Calculated properties

Calculations on a neutral S vacancy (site 3 of 5) in Hg2Zn3S5 in Cm (30-atom cell) with PBEsol yield a calculated widest gap near the Fermi level of 0.556 eV and a calculated gap between filled and empty levels of 0.556 eV.
Calculations on Al2BAs3 in P3m1 with r2SCANh yield a calculated widest gap near the Fermi level of 1.024 eV and a calculated gap between filled and empty levels of 1.024 eV.
With HSE06, we obtain for Cr substituting for W in WMoTe4 in Cm (1 in 6) (remark: doubtful) a calculated widest gap near the Fermi level of 0.859 eV, a calculated gap between filled and empty levels of 0.859 eV, a net spin moment of the cell of 0.000 μB and a largest spin moment on one atom of 3.020 μB.
With r²SCAN, we obtain for a neutral O vacancy in Li2NiO2 in Immm (45-atom cell) a calculated widest gap near the Fermi level of 1.069 eV and a calculated gap between filled and empty levels of 1.069 eV.
Calculations on SnSi3Ge4 in C2, #5 with LAK yield a calculated widest gap near the Fermi level of 0.845 eV and a calculated gap between filled and empty levels of 0.845 eV.
Calculations on Sb replacing S in MgIn2S4 (magnesium indium sulfide) in I41/amd, #141 (1 out of 16) with PBE+D3(BJ) yield a calculated widest gap near the Fermi level of 0.439 eV and a calculated gap between filled and empty levels of 0.000 eV.
Calculations on a neutral vacancy on the S sublattice (next to 1 Cd and 3 Hg) in CdHgS2 in Cm, #8 (32-atom supercell at -2.4% (10-10) epitaxial strain) with PBEsol yield a calculated widest gap near the Fermi level of 1.175 eV and a calculated gap between filled and empty levels of 1.175 eV.
Calculations on Sb replacing Sn (4-fold site) in GeSn5N8 in F-43m, #216 (Sb doping level: 20%) with HSE03 yield a calculated widest gap near the Fermi level of 0.488 eV and a calculated gap between filled and empty levels of 0.000 eV.
Calculations on a neutral Cd vacancy in MgCdZnO3 in P3m1 (24-atom cell) with r2SCAN0+D4 yield a calculated widest gap near the Fermi level of 2.063 eV, a calculated gap between filled and empty levels of 0.942 eV, a net spin moment of the cell of 2 μB and a largest spin moment on one atom of 0.413 μB.
With HSE06@PBE, we obtain for In substituting for Pb (5-fold site) in Pb2SO5 in C2/m (12.5% In) (remark: doubtful) a calculated widest gap near the Fermi level of 1.653 eV.
With TPSS, we obtain for a neutral O vacancy (site 1 of 2) in SrCaAu4O8 in I-4 (28-atom cell) a calculated widest gap near the Fermi level of 1.262 eV and a calculated gap between filled and empty levels of 1.262 eV.
Calculations on Ge2Si3 in P-1, #2 with GFN1-xTB (tight binding) yield a calculated widest gap near the Fermi level of 0.387 eV and a calculated gap between filled and empty levels of 0.387 eV.
Calculations on ZrSe2 (zirconium diselenide) in P21/c, #14 with HSE06 yield a calculated widest gap near the Fermi level of 1.024 eV and a calculated gap between filled and empty levels of 1.024 eV. When ZrSe2 (C6 (CdI2 type), P-3m1) is measured, the optical gap is 1.2 eV (298 K).
Calculations on GeSiO4 in Cmmm, #65 with PBE yield a calculated widest gap near the Fermi level of 2.697 eV and a calculated gap between filled and empty levels of 2.697 eV.
With PBE+D3(BJ), we obtain for Al replacing Si in stishovite (silica) (Al doping level: 12.5%) a calculated widest gap near the Fermi level of 4.835 eV and a calculated gap between filled and empty levels of 0.000 eV. In experiments on undoped SiO2 (P42/mnm), the optical gap is 8.75 eV (single crystal, 290 K, optical absorption threshold).
With LDA, we obtain for In replacing Cd in Y2CdS4 in I41/amd, #141 (1 out of 4) a calculated widest gap near the Fermi level of 0.579 eV and a calculated gap between filled and empty levels of 0.000 eV.
With r2SCAN+D3(BJ), we obtain for 1T-hafnium diselenide a calculated widest gap near the Fermi level of 0.829 eV and a calculated gap between filled and empty levels of 0.829 eV. When it is measured, the band gap is 1.13 eV (1T octahedral layered).
Calculations on CsSb2S4 in P-1 with PBE0 yield a calculated widest gap near the Fermi level of 3.021 eV and a calculated gap between filled and empty levels of 3.021 eV. In the lab, CsSb2S4 (P-1) shows a band gap of 2.05 eV (experimental gap quoted from McCarthy and Kanatzidis).
With revTPSS, we obtain for neutral antisite Ga on the In sublattice in In3AlGa2N6 in P31m, #157 (calculated in a cell of 36 atoms) a calculated widest gap near the Fermi level of 0.637 eV and a calculated gap between filled and empty levels of 0.637 eV.
Calculations on Sc replacing Al (site 4 of 4) in GaAl2N3 in P3m1, #156 (Sc doping level: 25%) with LDA yield a calculated widest gap near the Fermi level of 2.698 eV and a calculated gap between filled and empty levels of 2.698 eV. Experimentally, GaAl2N3 (alloy, P63mc) has a band gap of 4.87 eV (film, optical transmittance and reflectance).
With PBEsol+D3(BJ), we obtain for zincite (zinc oxide) a calculated widest gap near the Fermi level of 0.989 eV and a calculated gap between filled and empty levels of 0.989 eV. Experiment gives it a band gap of 3.2 eV (300 K).
Calculations on a substitutional Bi impurity in hexagonal diamond silicon (1 out of 36) with GFN1-xTB (tight binding) yield a calculated widest gap near the Fermi level of 0.324 eV and a calculated gap between filled and empty levels of 0.000 eV. In the lab, undoped Si (4-layer polytype, P63/mmc) shows a band gap of 1.2 eV (optical transmission).
With HSE06, we obtain for AlGaB4N6 in Pm, #6 a calculated widest gap near the Fermi level of 4.135 eV and a calculated gap between filled and empty levels of 4.135 eV.
With HSE06@PBE, we obtain for a neutral O vacancy (5-fold site) in NaMgBO3 in C2/c (36-atom cell) a calculated widest gap near the Fermi level of 4.054 eV and a calculated gap between filled and empty levels of 4.054 eV.